Simulation summary

compound & space group & case & theory & result & experimental value \\
\hline
cubic Mn$_3$AlC (manganese aluminum carbide) & Pm$\bar{3}$m & - & r2SCAN meta-GGA & density of states within about 0.4 eV of the Fermi level 0.526 states/eV per atom; spin polarisation near the Fermi level -36.72 %; largest spin moment on one atom 3.244 μB & ordered moment = 1.25 μB (perovskite type, for Mn) \\
trigonal As1 Ga2 Sb1 & P3m1 & - & DFT-LDA & density of states within about 0.4 eV of the Fermi level 0.060 states/eV per atom & - \\
trigonal Nb2 S3 Se1 & P3m1 & Ta$_\text{Nb}$ defect (site 4 of 4), 8.33% Ta & GFN1-xTB (tight binding) & density of states within about 0.4 eV of the Fermi level 0.963 states/eV per atom & - \\
Sn2S2SeTe & P3m1 & - & optB88-vdW & density of states within about 0.4 eV of the Fermi level 0.287 states/eV per atom & - \\
orthorhombic Ge3 Mo2 Nb2 Si5 & Amm2 & neutral Vac$_\text{Ge}$ defect (site 3 of 3), 36-atom cell & r2SCAN meta-GGA & density of states within about 0.4 eV of the Fermi level 0.360 states/eV per atom & - \\
hexagonal LiCdC$_{12}$ (lithium cadmium carbide) & P6/mmm & Pb$_\text{Cd}$ defect, 1 in 4 & r2SCAN meta-GGA & density of states within about 0.4 eV of the Fermi level 0.202 states/eV per atom & - \\
tetragonal copper(II) oxide & P4$_2$/mmc & N$_\text{O}$ defect, 1 in 16 & PBE+U & density of states within about 0.4 eV of the Fermi level 0.488 states/eV per atom & - \\
orthorhombic RuWO$_5$ (ruthenium tungsten oxide) & Amm2 & - & DFT (PBEsol) & density of states within about 0.4 eV of the Fermi level 0.258 states/eV per atom & - \\
hexagonal YRu$_3$B$_2$ (yttrium ruthenium boride) & P6/mmm & neutral Vac$_\text{Ru}$ defect, 36-atom cell & r2SCAN meta-GGA & density of states within about 0.4 eV of the Fermi level 0.599 states/eV per atom & - \\
face-centered cubic gold & - & neutral Vac$_\text{Au}$ defect, 27-atom cell & DFT-LDA & density of states within about 0.4 eV of the Fermi level 0.238 states/eV per atom & - \\
C1b AuMnSn & - & - & rev-vdW-DF2 & density of states within about 0.4 eV of the Fermi level 0.310 states/eV per atom; spin polarisation near the Fermi level 31.04 %; largest spin moment on one atom 3.916 μB & ordered moment = 3.8 μB (for Mn) \\
orthorhombic HfTi$_7$N$_4$ (hafnium titanium nitride) & Amm2 & neutral Vac$_\text{Ti}$ defect (site 3 of 4), 24-atom cell & DFT (PBEsol) & density of states within about 0.4 eV of the Fermi level 0.606 states/eV per atom & - \\
trigonal HfZr$_2$N$_3$ (hafnium zirconium nitride) & P$\bar{3}$m1 & - & r2SCAN meta-GGA & density of states within about 0.4 eV of the Fermi level 0.293 states/eV per atom & - \\
PtTe2 & P-3m1 & - & r2SCAN meta-GGA & density of states within about 0.4 eV of the Fermi level 0.353 states/eV per atom & - \\
orthorhombic intermetallic Pt$_2$AgZn & Pmmm & under +1% of biaxial strain in the (100) plane ({100} on the underlying tetragonal axes) & DFT (PBE) & density of states within about 0.4 eV of the Fermi level 0.368 states/eV per atom & - \\
hexagonal C2 Mo1 Si1 & P6$_3$mc & neutral Vac$_\text{Mo}$ defect, 32-atom cell & DFT-LDA & density of states within about 0.4 eV of the Fermi level 0.409 states/eV per atom & - \\